{"compound": "monoclinic Cr6C5", "space_group": "No. 12", "method": "DFT (r2SCAN)", "density [g/cm³]": 6.079, "average nearest-neighbour interatomic distance [angstrom]": 1.889, "length of lattice vector a [angstrom]": 5.006, "length of lattice vector b [angstrom]": 8.684, "c lattice constant [angstrom]": 4.966, "angle β between the conventional lattice vectors a and c [deg]": 109.7}
{"compound": "monoclinic InAlS3", "space_group": "No. 8", "method": "PBE+D3(BJ)", "density [g/cm³]": 3.834, "average nearest-neighbour interatomic distance [angstrom]": 2.396, "length of lattice vector a [angstrom]": 6.305, "length of lattice vector b [angstrom]": 3.666, "c lattice constant [angstrom]": 8.919, "angle β between the conventional lattice vectors a and c [deg]": 90.31}
{"compound": "hexagonal CrNbN2", "space_group": "No. 187", "system": "ferromagnetic (10-11) sheets with alternating magnetization", "method": "DFT (PBEsol)", "density [g/cm³]": 7.657, "average nearest-neighbour interatomic distance [angstrom]": 2.091}
{"compound": "orthorhombic HfZrVN3", "space_group": "No. 44", "method": "DFT (PBEsol)", "density [g/cm³]": 9.178, "average nearest-neighbour interatomic distance [angstrom]": 1.995, "length of lattice vector a [angstrom]": 3.032, "length of lattice vector b [angstrom]": 3.626, "c lattice constant [angstrom]": 11.94, "mean distance between the vanadium site and the 2 closest atoms [angstrom]": 1.813}
{"compound": "α-CsPbI3", "space_group": "No. 221", "experiment": "a = 6.289 Å (cubic perovskite)", "method": "DFT (PBEsol)", "density [g/cm³]": 4.871, "average nearest-neighbour interatomic distance [angstrom]": 3.391, "length of lattice vector a [angstrom]": 6.263, "mean distance between the lead site and the 6 closest atoms [angstrom]": 3.132}
{"compound": "luzonite-type Ga0.75Al0.25As", "system": "biaxially strained by +2.4% in the (001) plane", "method": "DFT (r2SCAN)", "density [g/cm³]": 4.733, "average nearest-neighbour interatomic distance [angstrom]": 2.479, "shortest Ga–neighbor distance in the first coordination shell [angstrom]": 2.482, "first-shell Ga bond distance (max.) [angstrom]": 2.484, "lattice strain Δd/d0 of the (001) planes [%]": -2.196}
{"compound": "sphalerite ZnSe", "system": "biaxially strained by +3.6% in the (001) plane", "experiment": "unstrained ZnSe (cubic, F-43m): density 5.26 g/cm³", "method": "DFT (PBEsol)", "density [g/cm³]": 5.217, "average nearest-neighbour interatomic distance [angstrom]": 2.465, "shortest Se–neighbor distance in the first coordination shell [angstrom]": 2.465, "first-shell Se bond distance (max.) [angstrom]": 2.465, "lattice strain Δd/d0 of the (001) planes [%]": -4.455}
{"compound": "trigonal ordered WTaS0.5Se3.5", "space_group": "No. 156", "method": "rev-vdW-DF2", "density [g/cm³]": 8.656, "average nearest-neighbour interatomic distance [angstrom]": 2.554, "length of lattice vector a [angstrom]": 3.360, "c lattice constant [angstrom]": 25.79, "mean distance between the tantalum site and the 6 closest atoms [angstrom]": 2.562}
{"compound": "rhombohedral MnZrO3", "space_group": "No. 148", "method": "DFT (r2SCAN)", "density [g/cm³]": 5.266, "average nearest-neighbour interatomic distance [angstrom]": 2.061, "length of lattice vector a [angstrom]": 5.429, "c lattice constant [angstrom]": 14.39, "mean distance between the zirconium site and the 6 closest atoms [angstrom]": 2.118}
{"compound": "tetragonal ordered Ge0.5Sn0.5Se0.5Te0.5", "space_group": "No. 123", "method": "DFT (PBE)", "density [g/cm³]": 5.989, "average nearest-neighbour interatomic distance [angstrom]": 3.006, "length of lattice vector a [angstrom]": 4.251, "c lattice constant [angstrom]": 6.105, "mean distance between the germanium site and the 6 closest atoms [angstrom]": 3.021}
{"compound": "rhombohedral ScInSe2Te", "space_group": "No. 160", "method": "PBE+D3(BJ)", "density [g/cm³]": 5.633, "average nearest-neighbour interatomic distance [angstrom]": 2.751, "length of lattice vector a [angstrom]": 3.998, "c lattice constant [angstrom]": 28.45, "mean distance between the indium site and the 6 closest atoms [angstrom]": 2.902}
{"compound": "cubic HgSO4", "space_group": "No. 216", "experiment": "HgSO4 (rhombic, Pmn21): density 6.47 g/cm³ (293 K)", "method": "DFT (PBE)", "density [g/cm³]": 3.203, "average nearest-neighbour interatomic distance [angstrom]": 1.600, "length of lattice vector a [angstrom]": 8.505, "mean distance between the mercury site and the 4 closest atoms [angstrom]": 2.203}
{"compound": "rhombohedral ordered Al0.2Sc0.8N", "space_group": "No. 166", "method": "DFT (PBE)", "density [g/cm³]": 4.225, "average nearest-neighbour interatomic distance [angstrom]": 2.206, "length of lattice vector a [angstrom]": 3.138, "c lattice constant [angstrom]": 38.27, "mean distance between the aluminum site and the 6 closest atoms [angstrom]": 2.137}
{"compound": "WTaS3Se", "space_group": "P3m1", "method": "rVV10", "density [g/cm³]": 7.465, "average nearest-neighbour interatomic distance [angstrom]": 2.492, "length of lattice vector a [angstrom]": 3.322, "c lattice constant [angstrom]": 25.14, "mean distance between the tantalum site and the 6 closest atoms [angstrom]": 2.516}
{"compound": "monoclinic PbMoS2Se2", "space_group": "No. 8", "method": "rev-vdW-DF2", "density [g/cm³]": 6.369, "average nearest-neighbour interatomic distance [angstrom]": 2.527, "length of lattice vector a [angstrom]": 11.94, "length of lattice vector b [angstrom]": 3.371, "c lattice constant [angstrom]": 6.955, "angle β between the conventional lattice vectors a and c [deg]": 101.9}
{"compound": "Cd2CuTi", "space_group": "P4/mmm", "system": "at 16 GPa", "method": "DFT (PBEsol)", "remark": "doubtful", "density [g/cm³]": 9.197}
{"compound": "cubic Ag3Pt", "space_group": "No. 221", "system": "biaxially strained by +0.75% in the (001) plane", "method": "DFT (r2SCAN)", "density [g/cm³]": 12.88, "average nearest-neighbour interatomic distance [angstrom]": 2.861, "shortest Ag–neighbor distance in the first coordination shell [angstrom]": 2.861, "first-shell Ag bond distance (max.) [angstrom]": 2.889, "lattice strain Δd/d0 of the (001) planes [%]": -1.208}
{"compound": "Ga2NP", "space_group": "P3m1", "method": "PBE+D3(BJ)", "density [g/cm³]": 5.215, "average nearest-neighbour interatomic distance [angstrom]": 2.151, "length of lattice vector a [angstrom]": 3.401, "c lattice constant [angstrom]": 11.72, "mean distance between the Ga site and its first-shell neighbors [angstrom]": 2.179}
{"compound": "rhombohedral BiSbSe3", "space_group": "No. 160", "method": "PBE+D3(BJ)", "density [g/cm³]": 6.953, "average nearest-neighbour interatomic distance [angstrom]": 2.862, "length of lattice vector a [angstrom]": 4.081, "c lattice constant [angstrom]": 28.20, "mean distance between the Se site and its first-shell neighbors [angstrom]": 2.926}
{"compound": "trigonal In2BNAs2", "space_group": "No. 156", "method": "DFT (PBE)", "density [g/cm³]": 5.703, "average nearest-neighbour interatomic distance [angstrom]": 2.119, "length of lattice vector a [angstrom]": 3.758, "c lattice constant [angstrom]": 9.625, "mean distance between the B site and its first-shell neighbors [angstrom]": 1.502}
{"compound": "tetragonal Sr2TaSnO6", "space_group": "No. 123", "method": "DFT (PBE)", "density [g/cm³]": 6.636, "average nearest-neighbour interatomic distance [angstrom]": 2.201, "length of lattice vector a [angstrom]": 4.135, "c lattice constant [angstrom]": 8.358, "mean distance between the tantalum site and the 6 closest atoms [angstrom]": 2.033}
{"compound": "cubic Cs4Pb3GeBr12", "space_group": "No. 229", "method": "DFT (r2SCAN)", "density [g/cm³]": 4.549, "average nearest-neighbour interatomic distance [angstrom]": 3.124, "length of lattice vector a [angstrom]": 11.68, "mean distance between the germanium site and the 6 closest atoms [angstrom]": 2.810}
{"compound": "monoclinic HfZr2SiO8", "space_group": "No. 6", "method": "DFT (PBEsol)", "density [g/cm³]": 6.255, "average nearest-neighbour interatomic distance [angstrom]": 1.952, "length of lattice vector a [angstrom]": 4.663, "length of lattice vector b [angstrom]": 3.130, "c lattice constant [angstrom]": 9.408, "angle β between the conventional lattice vectors a and c [deg]": 91.44}
{"compound": "rhombohedral ordered PbSe0.5Te0.5", "space_group": "No. 160", "method": "DFT (PBEsol)", "density [g/cm³]": 6.474, "average nearest-neighbour interatomic distance [angstrom]": 2.933, "length of lattice vector a [angstrom]": 4.306, "c lattice constant [angstrom]": 29.76, "mean distance between the lead site and the 4 closest atoms [angstrom]": 3.052}
{"compound": "tetragonal ordered CdS0.5Se0.5", "space_group": "No. 123", "method": "DFT (PBEsol)", "density [g/cm³]": 6.612, "average nearest-neighbour interatomic distance [angstrom]": 2.763, "length of lattice vector a [angstrom]": 3.907, "c lattice constant [angstrom]": 5.525, "mean distance between the cadmium site and the 6 closest atoms [angstrom]": 2.763}
{"compound": "hexagonal Au3InGa2C3", "space_group": "No. 189", "method": "DFT (PBEsol)", "density [g/cm³]": 10.26, "average nearest-neighbour interatomic distance [angstrom]": 2.069, "length of lattice vector a [angstrom]": 6.263, "c lattice constant [angstrom]": 4.196, "mean distance between the gold site and the 18 closest atoms [angstrom]": 3.325}
{"compound": "W3O5Se4", "space_group": "Amm2", "method": "rev-vdW-DF2", "density [g/cm³]": 5.859, "average nearest-neighbour interatomic distance [angstrom]": 2.030, "length of lattice vector a [angstrom]": 3.767, "length of lattice vector b [angstrom]": 7.576, "c lattice constant [angstrom]": 18.82, "mean distance between the Se site and its first-shell neighbors [angstrom]": 2.414}
{"compound": "cubic GaY3N4", "space_group": "No. 215", "method": "DFT (PBE)", "density [g/cm³]": 4.901, "average nearest-neighbour interatomic distance [angstrom]": 2.140, "length of lattice vector a [angstrom]": 5.104, "mean distance between the yttrium site and the 4 closest atoms [angstrom]": 2.262}
{"compound": "thortveitite-type In2Si2O7", "experiment": "density 5112 kg/m³, or 5.112 g/cm³, a = 6.626, b = 8.604, c = 4.707 Å (single crystal, 300 K, single-crystal X-ray diffraction, on the paper's own axes)", "method": "DFT (PBE)", "density [g/cm³]": 4.835, "average nearest-neighbour interatomic distance [angstrom]": 1.733, "length of lattice vector a [angstrom]": 6.720, "length of lattice vector b [angstrom]": 8.753, "c lattice constant [angstrom]": 4.765, "angle β between the conventional lattice vectors a and c [deg]": 102.9}
{"compound": "cubic MgCuAl4O8", "space_group": "No. 216", "system": "uniaxial strain ε = +2% along [001]", "method": "DFT (PBEsol)", "density [g/cm³]": 4.036, "average nearest-neighbour interatomic distance [angstrom]": 1.918, "shortest Al–neighbor distance in the first coordination shell [angstrom]": 1.907, "first-shell Al bond distance (max.) [angstrom]": 1.939, "⟨ε⊥⟩ [%]": -0.796}
{"compound": "Hg6Se5Te", "space_group": "R3", "method": "DFT (LDA)", "density [g/cm³]": 8.226, "average nearest-neighbour interatomic distance [angstrom]": 2.645, "length of lattice vector a [angstrom]": 7.522, "c lattice constant [angstrom]": 21.34, "mean distance between the mercury site and the 4 closest atoms [angstrom]": 2.664}
{"compound": "monoclinic Sc2InYN4", "space_group": "No. 10", "method": "DFT (PBEsol)", "density [g/cm³]": 5.900, "average nearest-neighbour interatomic distance [angstrom]": 2.272, "length of lattice vector a [angstrom]": 5.620, "length of lattice vector b [angstrom]": 3.273, "c lattice constant [angstrom]": 5.688, "angle β between the conventional lattice vectors a and c [deg]": 109.9}